Computed values

AuNi2Sn2 in P3m1, #156, under 3 GPa | PBEsol+DMFT | largest lasting moment of a d shell in the paramagnet: 0.058 μB | largest instantaneous moment of a d shell: 0.952 μB | mass enhancement of the quasiparticles: 1.204
Ag2As3CuSr3 in R32, #155 | DFT-r2SCAN | volume: 24 Å³ per atom
Cd4ZnSTe4 in R3m | DFT-r2SCAN | volume: 32 Å³ per atom
CrB-type zirconium monosilicide, biaxially strained by +2% in the (010) plane | OFR2 | volume: 18 Å³ per atom [measured: unstrained ZrSi (Cmcm): volume 17.49 Å³/atom (diffraction)]
AuGeSb in P3m1 | PET-OMat-S (machine-learned potential) (remark: doubtful: it relaxed to a cell whose proportions differ from the given one's by over 8%) | shear modulus (Hill average): 10.83 GPa | Young's modulus (Hill average): 29.19 GPa | elastic constant C11: 44.74 GPa | elastic constant C12: 14.77 GPa | elastic constant C13: 36.40 GPa | elastic constant C33: 63.78 GPa
Nb3Ru4Ta in Imm2, #44 | DFT-PBEsol | longitudinal speed of sound in a polycrystal: 5.325 km/s | transverse speed of sound in a polycrystal: 2.133 km/s | elastic Debye temperature: 288.6 K
CeCl2H in P6_3/mmc, #194 | DFT (LDA) | energy of formation: -1.8 eV per atom
CdSeTe3Zn3 in Amm2, #38, biaxially strained by +0.5% in the (010) plane | DFT-PBEsol | calculated band gap: 0.8 eV
NiO2Sb in C222_1, #20, ε_[100] = +3%, uniaxial | PBEsol+DMFT | largest lasting moment of a d shell in the paramagnet: 0.920 μB | largest instantaneous moment of a d shell: 1.044 μB
Li2CdSnSeSTe2 in Cm | DFT-r2SCAN | energy of formation: -0.8 eV per atom
Ge8SiSn3 in P3m1, #156 | DFT-PBEsol | lowest optical phonon at the zone centre (negative if imaginary): 31.76 cm⁻¹
AlAu in P-6m2, #187 | rev-vdW-DF2 (remark: without LO-TO splitting) | top optical phonon: 236 cm⁻¹
TaBTe in R-3m | DFT (LDA) | energy of formation: -0.5 eV per atom
NiPd2Sn4 in R-3m, #166 | MACE-MPA-0 (machine-learned potential) | shear modulus (Hill average): 26.82 GPa | Young's modulus (Hill average): 72.67 GPa | elastic constant C11: 112.7 GPa | elastic constant C12: 73.27 GPa | elastic constant C13: 65.52 GPa | elastic constant C33: 118.0 GPa
Ge2Ru in C2/m, #12, ε_[100] = +1%, uniaxial | DFT-r2SCAN | volume: 16 Å³ per atom
zinc-blende gallium mononitride in F-43m, #216, under +1.5% shear between [110] and [001] | PET-MAD-S 1.6 (machine-learned potential) | energy relative to the unstrained cell: 1.287 meV/atom | shear stress: 2.409 GPa
double perovskite Ba2MgMoO6 | r²SCAN+D3(BJ) | volume: 13 Å³ per atom
Ni5Ag in P4/mmm, on the lattice of Ni5Cu | PBEsol+SOC | density of states within about 0.2 eV of the Fermi level: 1.417 states/eV per atom | largest spin moment on one atom: 0.622 μB | largest orbital moment on one atom, in size: 0.047 μB
CuAu-ordered copper aluminum selenide | DFT-HSE06 | calculated band gap: 1.9 eV [measured: CuAlSe2 (chalcopyrite, I-42d): band gap 2.7 eV (298 K)]
Hg5Se4Te in R3m, #160, +2.4% uniaxial deformation along [0001], cell otherwise fixed | DFT-r2SCAN | lowest optical phonon at the zone centre (negative if imaginary): 16.42 cm⁻¹
Zn2AlGa3O8 in R-3m | DFT-PBEsol | volume: 10 Å³ per atom
AuGa2La in R-3m, #166 | vdW-DF2 | lowest optical phonon at the zone centre (negative if imaginary): 39.85 cm⁻¹
Be2Zn2SeTe3 in Cm | DFT-r2SCAN | energy of formation: -0.6 eV per atom
Zn8SSe7 in P3m1 | DFT-r2SCAN (remark: without LO-TO splitting) | top optical phonon: 322 cm⁻¹